Simulation summary

Q: What does DFT (PBEsol) give for Bi3AsTe3 [#11]?
A: The formation energy from the elements is -0.09 eV/atom.

Task: estimate the HSE06 hybrid DFT result for SrInSn4 [#71] (remark: doubtful: it includes the strain energy of another functional's geometry).
Answer: formation energy from the elements -0.24 eV/atom

Q: What does DFT (PBEsol) give for CsVCl6 [F-43m]?
A: The formation energy from the elements is -1.34 eV/atom.

Q: What does PET-MAD-S 1.6+D3(BJ) (machine-learned potential) give for Al2S2Se [#12]?
A: The formation energy from the elements is -1.18 eV/atom.

Experimentally, NaH (Fm-3m) has a formation enthalpy of -0.292 eV per atom (at 298 K, from a table of selected values).
Q: What does r²SCAN+D3(BJ) give for sodium hydride (NaH) [#225] (remark: doubtful: it includes the strain energy of another functional's geometry)?
A: The formation energy from the elements is -0.32 eV/atom.

Task: estimate the optB88-vdW result for ordered Hf0.5Ti0.5N [#194] (remark: doubtful: it includes the strain energy of another functional's geometry).
Answer: formation energy from the elements -1.98 eV/atom

Task: estimate the DFT-LDA result for SnHgSe2 [#160] (remark: doubtful: it includes the strain energy of another functional's geometry).
Answer: formation energy from the elements -0.16 eV/atom

Q: What does HSE06+D3(BJ) give for ordered PdSe0.25S1.75 [#156]?
A: The formation energy from the elements is -0.32 eV/atom.

Task: estimate the HSE06 hybrid DFT result for K3MoO3F3 [R3].
Answer: formation energy from the elements -2.51 eV/atom

Q: What does DFT (PBEsol) give for ordered Mn2CoSi0.25Ge0.75 [#215]?
A: The formation energy from the elements is -0.25 eV/atom.

Q: What does DFT-LDA give for ordered Cd0.2Hg0.8Se [#82] (remark: doubtful: it includes the strain energy of another functional's geometry)?
A: The formation energy from the elements is -0.27 eV/atom.

Task: estimate the DFT-LDA result for Zr2Ge [#140] (remark: doubtful: it includes the strain energy of another functional's geometry).
Answer: formation energy from the elements -0.80 eV/atom

Q: What does HSE06 hybrid DFT give for Zr5Ru [#123] (remark: doubtful: it includes the strain energy of another functional's geometry)?
A: The formation energy from the elements is -0.23 eV/atom.

Task: estimate the vdW-DF2 result for Sc4AsSe3 [#139] (remark: doubtful: it includes the strain energy of another functional's geometry).
Answer: formation energy from the elements -1.48 eV/atom

Task: estimate the r2SCAN meta-GGA result for Au2SnS2Te [Cmc21] (remark: doubtful: it includes the strain energy of another functional's geometry).
Answer: formation energy from the elements -0.16 eV/atom

Task: estimate the r²SCAN+D3(BJ)-ATM+SOC result for Mg2HgZnS4 [I-42m] (remark: doubtful: it includes the strain energy of another functional's geometry).
Answer: formation energy from the elements -1.18 eV/atom